Simulation summary

We ran MACE-MPA-0 (machine-learned potential) on CuCrS₂ (copper chromium disulfide) (R3m, #160) and found that its volume per atom is 17 Å³/atom. Experimentally, it has a volume of 16.35 Å³/atom (300 K, diffraction).